DFT results

Calculations on a (001)-oriented surface of magnesium yttrium fluoride MgY2F8 in C2/m, no. 12 (4.3 Å thick) with LDA yield an E_vac − E_CBM of 2.55 eV.
Calculations on the Ru_Ir defect in barium iridium oxide Ba2Ir3O9 in I23, no. 197 (site fraction 1/6) with HSE03 yield a near-Fermi-level density of states (DOS, window half-width ≈ 0.4 eV) of 0.316 states/eV per atom.
With HSE06, we obtain for a (010)-oriented surface of gadolinium scandate (GdScO3) in P21/m, no. 11 (7.7 Å thick) an E_vac − E_CBM of 1.12 eV.
With r²SCAN+D3(BJ)+SOC, we obtain for the (110) surface of RhAuCuZn in F-43m (10.6 Å film) a WF of 4.86 eV.
With LDA, we obtain for V2CS in R-3m a near-Fermi-level density of states (DOS, window half-width ≈ 0.4 eV) of 0.698 states/eV per atom.
Calculations on intermetallic RuRh2Pd in P4/mmm, no. 123 with MACE-MPA-0 (machine-learned potential) yield a wavenumber of the lowest-lying optical phonon at the Brillouin zone centre (negative if imaginary) of 107.9 cm⁻¹.
With SCAN+rVV10, we obtain for intermetallic ScPt2Ag in I4/mmm, no. 139 a near-Fermi-level density of states (DOS, window half-width ≈ 0.4 eV) of 0.327 states/eV per atom.
Calculations on the neutral Va_Ni defect (8-fold site) in intermetallic SrY2Ni4Ga2 in C2/m, no. 12 (27-atom supercell) with r²SCAN+rVV10 yield a near-Fermi-level density of states (DOS, window half-width ≈ 0.4 eV) of 0.652 states/eV per atom.
Calculations on Sc6IrRh3Cu2 in Cm with r2SCAN yield an atomic volume of 16.8 Å³ per atom.
Calculations on the neutral Va_Pt defect (next to 12 Pt) in platinum antimonide Pt7Sb in Fm-3m, no. 225 (Pt-rich case, periodic cell with 32 atoms) with PET-OMAD-S (machine-learned potential) yield an E_form of 1.16 eV.
Calculations on the neutral Va_Te defect (site 2 of 7) in cadmium mercury zinc telluride Cd2Hg3Zn2Te7 in Cm, no. 8 (pure-element reservoirs, 42-atom supercell) with MACE-MPA-0 (machine-learned potential) yield an E_form of 1.04 eV.
Calculations on a (001)-oriented surface of intermetallic Ta6Nb5 in C2/m, no. 12 (18.5 Å thick) with r2SCAN yield a specific surface energy of 2.80 J/m².
Calculations on a (100)-oriented surface of intermetallic Ti3MoGa2 in Cmmm, no. 65 (8.5 Å thick) with r2SCAN yield a WF of 4.53 eV.
With HISS, we obtain for Ta2CrWN2 in P4mm an atomic volume of 11.5 Å³ per atom.
Calculations on a (001)-oriented surface of intermetallic Pt7Ag5 in C2/m, no. 12 (13.7 Å thick) with HSE06 yield a near-Fermi-level density of states (DOS, window half-width ≈ 0.2 eV) of 0.419 states/eV per atom.
Calculations on HfTeSCl2 in Cm, no. 8 with r2SCAN (remark: doubtful: it includes the strain energy of another functional's geometry) yield a formation energy per atom of -1.43 eV/atom.
With TM, we obtain for lanthanum(III) tungstate (La2W3O12) in C2/c, no. 15 (remark: doubtful: it includes the strain energy of another functional's geometry) a formation energy per atom of -2.64 eV/atom. Experiment gives it a formation enthalpy of -4540 kJ/mol.
Calculations on the barium manganese iridium arsenide BaMnIrAs2 in I-4m2, no. 119 with SevenNet-0 (machine-learned potential) (remark: not the ground state) yield a compression modulus of 55 GPa.
Calculations on the Sr_Ca defect in intermetallic Ca2In8Sn in Cmmm, no. 65 (site fraction 1/6) with PBEsol yield a near-Fermi-level density of states (DOS, window half-width ≈ 0.4 eV) of 0.493 states/eV per atom.
Calculations on intermetallic Zr2V3Ir in R-3m, no. 166 with AM05 yield an atomic volume of 16.1 Å³ per atom.
Calculations on a 2D form of FeWO4Cl in P4/nmm, no. 129 (2-layer stack) with HISS (remark: not the ground state) yield a me* of 1.11 m0.
Calculations on CdGa4Sb4S in Cm, no. 8 with PBEsol yield an atomic volume of 27.9 Å³ per atom.
With PET-OMat-S (machine-learned potential), we obtain for L10 PdCd an atomic volume of 17.6 Å³ per atom. In experiments on PdCd (P4/mmm), the volume is 16.64 Å³/atom (diffraction).
With GW (G0W0 from r²SCAN), we obtain for the copper rhodium tin selenide CuRhSnSe4 in Imma, no. 74 a calculated max. energy gap near EF of 0.624 eV and a calculated energy separation between the highest filled and lowest empty states of 0.624 eV.